PtGaS [P21, No. 4] by r²SCAN → hole mass along the a-axis 0.17 m_0, hole mass along the b-axis 0.56 m_0, hole effective mass perpendicular to the ab plane 1.1 m_0
CaCoRhP2 [I-4m2, No. 119] by r²SCAN → elastic stiffness C11 250 GPa, elastic stiffness C12 70.5 GPa, elastic stiffness C13 66.4 GPa, elastic stiffness C33 186 GPa, elastic stiffness C44 89.1 GPa, elastic stiffness C66 72.6 GPa
Ba2Au4GeSi3 [P-4m2, No. 115] by r²SCAN → NN Au–Si separation 2.60 Å, NN Au–Ge separation 2.64 Å, NN Ba–Ge separation 3.46 Å
CuAg4Ga2 [Cmmm, No. 65] by r²SCAN → bulk modulus 95 GPa
Rh5Ir3 [Pmm2, No. 25], 193Ir Mössbauer spectrum by r²SCAN → average isomer shift relative to Ir metal 0.44 mm/s
La2Ni3IrSi4 [P4mm, No. 99] by r²SCAN → Re(ε) at 633 nm -1.5, imaginary permittivity ε″ at 633 nm 13
Sc9InAl2 [P4/mmm, No. 123] by r²SCAN → elastic stiffness C11 113 GPa, elastic stiffness C12 42.8 GPa, elastic stiffness C13 42.8 GPa, elastic stiffness C33 111 GPa, elastic stiffness C44 52.8 GPa, elastic stiffness C66 54.0 GPa
BaAu2Ga5 [Immm, No. 71] by r²SCAN → lightness (L*) 84, colour parameter a* 0.00, color parameter b* -1, chroma C* 1
Zr6AlTe2 [P-62m, No. 189] by r²SCAN → bulk modulus 113 GPa
Fe3(SO4)2(OH)5·2H2O [P1, No. 1] by r2SCAN+U+rVV10 → mean Bader basin volume V_Bader of Fe 7.6 Å^3, mean Bader basin volume V_Bader of H 1.7 Å^3, mean Bader basin volume V_Bader of S 3.5 Å^3, mean Bader basin volume V_Bader of O 14.5 Å^3
NbAuB [Cmcm, No. 63] by r²SCAN → formation enthalpy -0.5 eV/atom
Mg3AgIn2 [P4/mmm, No. 123] by r²SCAN → Re(ε) at 633 nm -30, imaginary permittivity ε″ at 633 nm 17
SrPdCuSb2 [P4/nmm, No. 129] by r²SCAN → Sb 5p PDOS per atom integrated over occupied states 3.9, Sb 5p-band center vs. E_F (occupied states) -3.26 eV
Ba3SrN2F2 [Cm] by r2SCAN + SOC → SOC-induced valence-band spin splitting 27 meV, valence-band spin-splitting coefficient α 0.13 eV Å, spin splitting of the conduction band 0.00 meV
Ca3IrCu [Pmmn, No. 59] by r²SCAN → reflectance at 450 nm 43 %, reflectance at 550 nm 49 %, reflectance at 633 nm 49 %, reflectance at 650 nm 50 %
Pu (plutonium) [P21/m, No. 11] by r²SCAN → atomic volume 24 A^3/atom [experiment: Pu (Fm-3m): volume = 24.89 Å³/atom (diffraction)]
UReB3 [P63/mmc, No. 194] by r²SCAN → σ_abs/V for a small spherical nanoparticle in water at λ = 400–700 nm 10 μm²/μm³, σ_abs/V for a small spherical nanoparticle in water at λ = 700–1350 nm 4.0 μm²/μm³
Tb2Ru2O7 (terbium ruthenate) [Fd-3m, No. 227] by r²SCAN → average electron effective mass 1.30 m_0
C11H9ClN2O4 [P-1, No. 2] by r2SCAN+rVV10 → electron DOS effective mass 10 m_0, effective conduction band density of states (300 K) 8.4e+20 cm⁻³, CB1–CB2 separation 0.04 eV, hole effective mass m_p* 4.9 m_0, hole density-of-states effective mass 5.6 m_0, valence band effective density of states N_v at 300 K 3.3e+20 cm⁻³
CuAl4 [I4/m] by r²SCAN → atomic volume 15 A^3/atom
CuGeTe4 [C2/m, No. 12] by r2SCAN+rVV10 → mean Bader basin volume V_Bader of Cu 14.0 Å^3, mean Bader basin volume V_Bader of Ge 18.5 Å^3, mean Bader basin volume V_Bader of Te 29.6 Å^3
Ba3EuTa2O9 [P-3m1] by r2SCAN+U → average spin moment m_s per Eu site including the moments it induces 6.99 μB
La5C2Cl9 [P-1] by r²SCAN → valence-band separation E_v1 − E_v2 0.00 eV
TaSeS2 [Pnma, No. 62] by r²SCAN → Ta 5d PDOS per atom integrated over occupied states 3.6, Se 4p PDOS per atom integrated over occupied states 4.2, Se 4p-band center vs. E_F (occupied states) -3.43 eV, S 3p PDOS per atom integrated over occupied states 4.4, S 3p-band center vs. E_F (occupied states) -3.73 eV